compound, space group, system, experiment, method, remark, result
C₁₈H₁₀Cl₂Bi₂, "P2₁/c, #14", -, -, rev-vdW-DF2, doubtful: it includes the strain energy of another functional's geometry, energy of formation 0.1 eV/atom
C₈H₈BrNO₂, "P2₁, #4", at p = 4 GPa, "C8H8BrNO2 (P21) at ambient pressure: volume 10.97 Å³/atom (296 K, diffraction)", MACE-MPA-0+D3(BJ) (machine-learned potential), -, volume 9 Å³/atom
Tl₂ZnF₄, "I4/mmm, #139", (001) in-plane biaxial strain of -1%, -, PET-MAD-S 1.6 (machine-learned potential), -, volume 17 Å³/atom
Ba₃NaMg₄, "P4/mmm, #123", -, -, r²SCAN+D3(BJ), doubtful: it includes the strain energy of another functional's geometry, energy of formation 0.0 eV/atom